First-principles data

Crystal  Symmetry  Case  Theory  Remark  Result  measured
AgCu₃O₂  Cmce  +1% biaxial strain parallel to (001)  DFT (r2SCAN)  -  hole effective mass (harmonic mean over directions) 0.511 m₀; ΔE vs. the undeformed cell 0.317 meV atom⁻¹; mean in-plane stress σ∥ (positive = tensile) 0.295 GPa  -
Co3Cu3Sb2  P4mm  -  DFT (LDA)  doubtful  volume per atom 12.7 Å³ per atom  -
ordered In₀.₈Ga₀.₂Sb  Cm  +1.2% biaxial strain parallel to (001)  DFT-PBE  -  volume per atom 35.6 Å³ per atom  -
SnGe4Se5  Cm  -1% biaxial strain in the (001) plane  DFT-PBEsol  -  ΔE vs. the undeformed cell 1.446 meV atom⁻¹; mean in-plane stress σ∥ (positive = tensile) -0.974 GPa  -
Co₂InSb  C2/m  -  PET-OMAD-S (machine-learned potential)  -  volume per atom 16.0 Å³ per atom  -
ordered In₀.₅Ga₀.₅Te  P-6m2  -  PBE0@PBE  -  calculated bandgap 1.38 eV  -
RuMo₃Si₈  Cmmm  -1% strain applied along the [010] axis  DFT-PBEsol  -  volume per atom 14.9 Å³ per atom  -
NbNH  Pmn2₁  -  DFT-PBEsol  -  volume per atom 9.2 Å³ per atom  -
ordered GaP₀.₂₅As₀.₇₅  Pc  -  DFT (LDA)  -  electron effective mass m* 0.04 m₀  GaP0.25As0.75 (alloy, F-43m): electron mass = 0.15 m_e (5.7e+18 carriers per cm³, 300 K, n-type, reflectivity and Faraday rotation)
α-trimagnesium dibismuthide  P-3m1  -  DFT-PBE  -  K0 39 GPa  bulk modulus = 38.4 GPa (resonant ultrasound spectroscopy)
CuCrS2  P-3m1  -  DFT (r2SCAN)  -  highest spin moment of any atom 2.798 μB  CuCrS2 (R3m): ordered moment = 2.37 μB (for Cr, by neutron diffraction)
ordered Mg₀.₈Zn₀.₂O  I4/m  -2% biaxial strain parallel to (001)  rigid-ion Morse (force field)  -  volume per atom 9.2 Å³ per atom  -
ordered Si₀.₅Ge₀.₁₂₅Sn₀.₃₇₅  Cmm2  +0.8% biaxial strain parallel to (001)  DFT (r2SCAN)  -  distance from Ge to its farthest first-shell neighbor 2.639 Å; relative change in the (001) interplanar spacing -0.649 %  -
EuRu2Ge2  I4/mmm  -  SevenNet-0 (machine-learned potential)  -  volume per atom 18.9 Å³ per atom  -
RuTiV₂O₈  Cm  -  DFT-PBEsol  -  heat of formation -2.25 eV atom⁻¹  -
Cu  Fm-3m  -  DFT-PBE  -  c44 77.74 GPa; ν_VRH 0.338; longitudinal sound velocity vl (polycrystalline) 4.831 km/s; transverse elastic wave velocity in the polycrystal 2.391 km/s; Debye temperature from elastic constants 349.0 K  C44 = 75.3 GPa (fcc, single crystal, 298 K), Poisson's ratio = 0.343 (A1 (fcc)), longitudinal speed of sound = 4.76 km/s (polycrystal, 295 K), transverse speed of sound = 2320 m/s (A1 (fcc)), Debye temperature = 310 K (fcc, X-ray diffraction)
Y₂MgP₂Br₂  R3m  -  DFT (LDA)  -  electron effective mass m* 0.34 m₀  -
Pt₆Si₅  P2₁/m  -1% strain applied along the [010] axis  PET-MAD-S 1.6 (machine-learned potential)  -  volume per atom 15.4 Å³ per atom  -
SiGeO4  P1  -  DFT (r2SCAN)  -  distance from Si to its farthest first-shell neighbor 1.637 Å  -
W3MoS8  P-6m2  +2.4% uniaxial strain along [0001]  r2SCAN+rVV10  -  calculated bandgap 1.04 eV  Mo0.25W0.75S2 (alloy, P63/mmc): band gap = 2.27 eV (1 layer, 300 K, scanning tunnelling spectroscopy)
KEuPd₅Ag₅  Cmm2  -  DFT-PBEsol  doubtful  near-Fermi-level density of states (DOS, window half-width ≈ 0.4 eV) 0.718 states/eV per atom; near-EF spin polarization 56.03 %  -
corundum-type indium sesquioxide  R-3c  +1.5% strain applied along the [0001] axis  PBE0@PBE  -  calculated bandgap 3.36 eV  unstrained In2O3 (corundum (α), R-3c): optical gap = 3.7 eV
LaSb₅O₁₂  R-3m  -1.2% biaxial strain parallel to (0001)  HSEsol  -  calculated direct gap Eg,dir 4.709 eV  -
baddeleyite titania  -  -0.8% biaxial strain parallel to (001)  PET-OMat-S (machine-learned potential)  -  volume per atom 9.9 Å³ per atom  unstrained TiO2 (P21/c): volume = 8.68 Å³/atom (diffraction)
stishovite (SiO2)  P42/mnm  -  DFT-PBE  -  calculated density 4.133 g/cm^3; mean nearest-neighbour distance 1.774 Å; a 4.236 Å; c 2.690 Å; average Si-site bond length (6 nearest neighbors) 1.796 Å  density = 4.28 g/cm³ (stishovite, ambient conditions), a = 4.179, c = 2.665 Å (stishovite, 298 K, X-ray diffraction)
L12 Pd₃Fe  Pm-3m  -  PW91  -  mean Fermi velocity ⟨vF⟩ 3.299 10⁵ m/s; near-EF spin polarization -44.02 %; highest spin moment of any atom 3.319 μB  ordered moment = 2.73 μB (ordered AuCu3 type, for Fe)
V₂Nb₃Ta₂C₇  R3m  -1% strain applied along the [0001] axis  DFT (r2SCAN)  -  near-Fermi-level density of states (DOS, window half-width ≈ 0.4 eV) 0.403 states/eV per atom; ΔE vs. the undeformed cell 1.364 meV atom⁻¹; σ_uniaxial (tensile > 0) -4.282 GPa  -
SnGe₄SiN₈  Pm  -1.6% strain applied along the [100] axis  DFT-PBEsol  doubtful  hole effective mass (harmonic mean over directions) 8.151 m₀  -
yttrium orthotantalate  P-4m2  at a pressure of 3 GPa  PET-OMat-S (machine-learned potential)  -  volume per atom 11.5 Å³ per atom  YTaO4 (P2/c) at ambient pressure: volume = 12.21 Å³/atom (diffraction)
ordered Cs₀.₅Rb₀.₅H  P4/mmm  -  PBE+SOC  -  lowest q = 0 optical phonon frequency ν_opt (minus sign if imaginary) 48.03 1/cm  -
BeHgZn₂Te₄  C2  +1.6% biaxial strain parallel to (001)  PBE+D3(BJ)  doubtful: the cell isn't fully relaxed  electron effective mass m* 0.09 m₀  -
ordered In₀.₅Ga₁.₅O₃  Cm  -1% strain applied along the [100] axis  GLLB-SC  -  calculated direct gap Eg,dir 3.823 eV  In0.5Ga1.5O3 (alloy, monoclinic beta-Ga2O3 type (dominant), C2/m): band gap = 4.55 eV (film)